DFT results

hafnium zirconium nitride (HfZrN2) (P-6m2) / DFT (LDA) / mean atomic volume 11.4 Å3/atom
hexagonal close-packed Y, pressurized to 1.5 GPa / MEAM (force field) / mean atomic volume 32.1 Å3/atom; vs expt.: Y (P63/mmc) at ambient pressure: volume = 33.01 Å³/atom (diffraction)